DFT results

Crystal; Space group; System; Theory; Mean atomic volume [A^3/atom]; measured
hexagonal La₆InGa intermetallic; P6̄m2, hexagonal; under 2 GPa; DFT (r2SCAN); 30.0; -
Cd5Be3S7Te; Cm; -; DFT-PBEsol; 21.2; -
tetragonal SrPtGa₂Si (strontium platinum gallium silicide); I4mm, tetragonal; under 5 GPa; DFT-PBEsol; 18.4; -
monoclinic HgGeSe; P2₁/m, monoclinic; -; DFT-PBEsol; 23.7; -
C4H4O2; P21; -; r²SCAN+D3(BJ); 9.8; volume = 10.37 Å³/atom (118 K, diffraction)
rock-salt YN; Fm-3m; -1.5% biaxial strain in the (111) plane; WC; 14.0; unstrained YN (Fm-3m): volume = 14.50 Å³/atom (diffraction)
C6H4S4; P21/c; at 4.5 GPa; r²SCAN+D3(BJ); 11.3; C6H4S4 (P21/c) at ambient pressure: volume = 13.96 Å³/atom (150 K, diffraction)
monoclinic AgCuZn₄ intermetallic; C2/m, monoclinic; -1.5% biaxial strain parallel to (100); DFT-PBEsol; 13.6; -